DFT results

crystal & space group & case & method & result & measured \\
\hline
cubic LiCu3TiS4 & P-43m, #215 & based on the r2SCAN crystal structure & DD-r2SCANH with spin-orbit coupling & calculated band gap 2.76 eV & band gap = 2.23 eV (powder, diffuse reflectance) \\
orthorhombic CaSiN2 & - & based on the r2SCAN crystal structure & G0W0 and the Bethe-Salpeter equation, for the lowest exciton, which may be dark or indirect & calculated Eg^opt 4.91 eV & optical gap = 4.5 eV (at an unstated temperature, by diffuse reflectance) \\
o-Fe7C3 & Pnma, #62 & - & PBE+D3 & volume 8.8 Å^3/atom & volume = 9.31 Å³/atom (diffraction) \\
orthorhombic CaCl2 & Pnnm, #58 & - & B3LYP & volume 29.7 Å^3/atom & volume = 28.09 Å³/atom (diffraction) \\
hcp Zr & - & - & HSEsol & elastic stiffness coefficient c33 187 GPa; elastic stiffness coefficient c44 45.6 GPa; elastic stiffness coefficient c66 55.7 GPa & C33 = 164.8 GPa (hcp, single crystal, 298 K), C44 = 32 GPa (single crystal, ultrasonic), C66 = 35.3 GPa (α, single crystal, 298 K) \\
yttrium aluminum garnet (Y3Al5O12) & - & - & MS2 & bulk modulus 185 GPa & bulk modulus = 180.3 GPa (garnet) \\
monoclinic InCl3 & C2/m, #12 & - & PET-MAD (a learned potential that was trained on r2SCAN), at its own relaxed structure and not DFT's & volume 27.7 Å^3/atom & - \\
TlTaS3 & Pnma & - & r2SCAN+D3 & calculated band gap 0.58 eV & optical gap = 0.78 eV (at an unstated temperature) \\
andradite (Ca3Fe2Si3O12) & - & - & r²SCAN & calculated minimum direct energy gap 2.02 eV & - \\
cubic EuOs4Sb12 & Im-3, #204 & - & PBE+D3 & longitudinal sound velocity 4.23 km/s; shear wave velocity 2.26 km/s; θD 258 K & Debye temperature = 304 K (filled skutterudite, single crystal, calorimetric, with separate Einstein mode) \\
orthorhombic PbCuAsS3 & Pmn2_1, #31 & - & revTPSS & calculated minimum direct energy gap 0.81 eV & band gap = 1.33 eV (295 K) \\
jeppeite (K2Ti6O13) & - & - & HSE06+D3 & cell parameter a 15.420 Å; lattice parameter b 3.756 Å; lattice parameter c 9.038 Å; unit cell parameter beta 99.69 deg & - \\